## cubic aluminum nitride [F-43m, #216]
the study of doping limits (r2SCAN, against HSE06's band edges) results
n-type doping limit below the conduction-band bottom: -1.59 eV
p-type doping limit above the valence-band top: 0.44 eV

## MnIn23As7TeSe24 [Cm, #8]
r2SCAN+rVV10 results
shear modulus: 16 GPa
Young's modulus: 41 GPa

## K3Gd3O5NH [C2/m, #12]
HSE results
calculated band gap: 4.12 eV

## CsAl2SbTe2 [P-4m2], (001) surface
DD-RSH-CAM, as a correction to r2SCAN+rVV10 results
ionisation energy by DD-RSH-CAM: 2.00 eV
electron affinity by DD-RSH-CAM: -0.08 eV

## MgTe [P4/nmm]
HSE results
calculated least direct gap: 2.58 eV
calculated band gap with spin-orbit coupling: 2.38 eV
measured: MgTe (F-43m): band gap 3.5 eV (quoted in the Experimental column of Table 1); MgTe (phase not stated): band gap 3.49 eV

## La2IrSi3 [P6/mmm, #191], neutral vacant La site
r2SCAN+rVV10 results
change of the net moment by a vacancy: 0.00 μB

## V3CrRe5Al [I4/mmm], (100) surface, no spin
r²SCAN results
work function: 4.93 eV

## CsB4O6 [P21/c, #14]
r²SCAN results
density: 2.97 g/cm³
energy above competing phases: 101 meV/atom
cohesive energy: 6.28 eV/atom